* AlB₂P₃O₁₂ (C2): r2SCAN meta-GGA (remark: without LO-TO splitting) highest zone-center phonon frequency 1265 cm-1
* pyrochlore Sm₂Zr₂O₇: r2SCAN meta-GGA (remark: without LO-TO splitting) highest zone-center phonon frequency 763 cm-1
* Ba₂B₆O₉(OH)₄ (P2₁): r2SCAN meta-GGA (remark: without LO-TO splitting) highest zone-center phonon frequency 3695 cm-1
* FrMgF₃ (Pm3̄m): r2SCAN meta-GGA (remark: without LO-TO splitting) highest zone-center phonon frequency 284 cm-1
* AgI (P3m1): r2SCAN meta-GGA (remark: without LO-TO splitting) highest zone-center phonon frequency 122 cm-1; vs measured: AgI (P63mc): highest zone-centre phonon 112 cm⁻¹ (nanostructure, Raman scattering)
* BaTa₂O₃(AsO₄)₂ (R32): r2SCAN meta-GGA (remark: without LO-TO splitting) highest zone-center phonon frequency 1009 cm-1
* Rb₃NaF₄ (R3̄m): r2SCAN meta-GGA (remark: without LO-TO splitting) highest zone-center phonon frequency 305 cm-1
* Al₂TeS₄ (I4/m): r2SCAN+rVV10 (remark: without LO-TO splitting) highest zone-center phonon frequency 510 cm-1
* K7Na3Cl10 (R-3m): r2SCAN meta-GGA (remark: without LO-TO splitting) highest zone-center phonon frequency 224 cm-1
* Ta2O4IBr (Amm2): r2SCAN+rVV10 (remark: without LO-TO splitting) highest zone-center phonon frequency 826 cm-1
* RbBe₂F₅ (P321): r2SCAN meta-GGA (remark: without LO-TO splitting) highest zone-center phonon frequency 968 cm-1
* La₂MgTiO₆ (P2₁/m): r2SCAN meta-GGA (remark: without LO-TO splitting) highest zone-center phonon frequency 722 cm-1; vs measured: La2MgTiO6 (P21/c): highest zone-centre phonon 722.2 cm⁻¹ (powder, Raman)